First-principles data

According to r2SCAN+rVV10, CsCr<sub>3</sub>Te<sub>3</sub> (P6<sub>3</sub>/m) has a ΔE<sub>f</sub> of -0.58 eV atom⁻¹.

At the r2SCAN+U level, Mn<sub>2</sub>NbMoO<sub>6</sub> (R3) shows a mean atomic volume of 11.8 A^3/atom.

According to r2SCAN+U, Y<sub>2</sub>FeCrO<sub>6</sub> (P2<sub>1</sub>/c) has a largest atom-resolved magnetic moment of 3.97 μ_B, a magnetisation μ<sub>0M</sub> of 0.21 T and an energy of the lowest non-ferromagnetic order relative to the ferromagnetic state of -42 meV per magnetic atom.

According to DD-r2SCANH with spin-orbit coupling, BaAgAs (P6<sub>3</sub>/mmc) has an excess of the smallest direct bandgap over the fundamental bandgap at the DD-r2SCANH level of 0.02 eV.

According to r2SCAN+rVV10, K<sub>4</sub>NiP<sub>2</sub> (R-3m) has a ρ<sub>calc</sub> of 2.04 g/cm^3, a decomposition energy ΔE<sub>d</sub> (compound minus competing phases) of 32 meV atom⁻¹ and a cohesive energy of 2.63 eV atom⁻¹.

Measurements on Mg3Bi2 (amorphous) find a band gap of 0.15 eV (film). At the HSE level, trigonal Mg<sub>3</sub>Bi<sub>2</sub> shows a theoretical bandgap energy of 0.24 eV.

According to r²SCAN, ZrSnS<sub>3</sub> (Pnma) has a magnetization M of 0.00 μB/atom.

According to r²SCAN, Mn<sub>6</sub>Co<sub>11</sub>Ga<sub>15</sub> (R-3m) has a mean atomic volume of 12.7 A^3/atom.

According to r2SCAN+D4, CH<sub>10</sub>O<sub>4</sub>N<sub>2</sub>S<sub>2</sub> (P1) (treated as non-magnetic) has a mean atomic volume of 9.3 A^3/atom.

At the GGA-PBE level, Pd<sub>2</sub>Ga (P-62m) shows a bulk modulus B<sub>0</sub> of 145 GPa.

According to HSE, Cs<sub>2</sub>LiRhCl<sub>6</sub> (P-3m1) has a theoretical minimum direct band gap of 3.46 eV.

According to r2SCAN+rVV10, KSbSe<sub>2</sub> (C2/c) has a theoretical minimum direct band gap of 1.45 eV.

Experimentally, Pt5Al3 (Pbam) has a density of 15.342 g/cm³ (X-ray). At the r²SCAN level, Pt<sub>5</sub>Al<sub>3</sub> (Pbam) shows a ρ<sub>calc</sub> of 15.09 g/cm^3, a decomposition energy ΔE<sub>d</sub> (compound minus competing phases) of -6 meV atom⁻¹, a cohesive energy of 5.86 eV atom⁻¹ and a DOS at the Fermi level of 0.29 per eV per atom.

According to r2SCAN+U, Mg2MnWO6 (P-1, no. 2) has a ρ<sub>calc</sub> of 5.65 g/cm^3 and a decomposition energy ΔE<sub>d</sub> (compound minus competing phases) of 36 meV atom⁻¹.

At the r2SCAN+U level, FeF<sub>4</sub> (P1) shows a ΔE<sub>f</sub> of -2.04 eV atom⁻¹.

According to r²SCAN, GdZnI5 (C2/c, no. 15) has a ΔE<sub>f</sub> of -1.18 eV atom⁻¹.

According to r2SCAN+rVV10, CsUS<sub>3</sub> (Pm-3m) has a ρ<sub>calc</sub> of 5.45 g/cm^3, a decomposition energy ΔE<sub>d</sub> (compound minus competing phases) of -43 meV atom⁻¹ and a cohesive energy of 4.87 eV atom⁻¹.

At the r2SCAN+rVV10 level, LiCu<sub>3</sub>Se<sub>3</sub> (C2/m) shows a mean atomic volume of 18.6 A^3/atom.

According to r²SCAN, CaIr<sub>4</sub>B<sub>4</sub> (P4<sub>2</sub>/n) has a magnetization M of 0.00 μB/atom.

According to r²SCAN, Pa<sub>2</sub>Rh<sub>2</sub>In (P4/mbm) has a magnetization M of 0.00 μB/atom.

At the r2SCAN+rVV10 level, La<sub>2</sub>TeI<sub>2</sub> (P-3m1) shows a theoretical bandgap energy of 0.00 eV.

According to HSE, CsAg2TaS4 (I-42m) has a theoretical bandgap energy of 1.75 eV.

At the r2SCAN+rVV10 level, CrNbO<sub>4</sub> (I4<sub>1</sub>md) shows a ρ<sub>calc</sub> of 5.36 g/cm^3, a decomposition energy ΔE<sub>d</sub> (compound minus competing phases) of 11 meV atom⁻¹ and a cohesive energy of 6.41 eV atom⁻¹.

According to r²SCAN, Mn<sub>3</sub>In (P6<sub>3</sub>/mmc) has a mean atomic volume of 16.8 A^3/atom.

At the r²SCAN level, Y2Cr2C3 (C2/m) shows a theoretical bandgap energy of 0.00 eV.

In experiments on Na3BiO4 (P2/c), the volume is 13.08 Å³/atom (diffraction). According to GGA-PBE, Na<sub>3</sub>BiO<sub>4</sub> (P2/c) has a mean atomic volume of 13.7 A^3/atom.

At the r2SCAN+rVV10 level, Na<sub>2</sub>BiSb (P4/mmm) shows a ΔE<sub>f</sub> of -0.40 eV atom⁻¹.

In experiments on BaFeO3 (R3m), the volume is 13.08 Å³/atom (293 K, diffraction). At the r2SCAN+U level, BaFeO3 (P63mc) shows a mean atomic volume of 13.1 A^3/atom.

At the r²SCAN level, KCuScSe3 (Cmcm) shows a ΔE<sub>f</sub> of -1.29 eV atom⁻¹.

At the r2SCAN+rVV10 level, Cs<sub>2</sub>TlBiI<sub>6</sub> (C2/m) shows a ΔE<sub>f</sub> of -1.07 eV atom⁻¹.

In the lab, Hg2OI (C2/c) shows a volume of 25.21 Å³/atom (diffraction). At the r²SCAN level, Hg<sub>2</sub>OI (C2/c) shows a mean atomic volume of 26.1 A^3/atom.

According to r²SCAN, Au<sub>7</sub>P<sub>10</sub>I (P-62m) has a magnetization M of 0.00 μB/atom.